Calculated properties

compound, space group, observed, theory, result
Ta5WC6, Cmmm, -, PBE, V/N 11.1 Å³/atom
paraelectric lithium niobate, -, LiNbO3 (R3c): band gap = 3.88 eV (UV absorption edge), revTPSS, calculated band gap 2.65 eV